Simulation summary

| Compound | Space group | System | experiment | Theory | Result |
|---|---|---|---|---|---|
| BaSrHf2O6 | R3 | at 5 GPa | - | optB88-vdW | computed smallest direct gap 4.590 eV |
| K2NiF4-type C2S | - | (100) in-plane biaxial strain of +3% | unstrained Ca2SiO4 (P21/c): volume 12.37 Å³/atom (diffraction) | DFT-r2SCAN | volume 11.1 Å³/atom |